At the PBE level, K2NiF4-type Ba2PbO4 shows a volume of 18.5 Å³/atom. When Ba2PbO4 (I4/mmm) is measured, the volume is 17.44 Å³/atom (diffraction).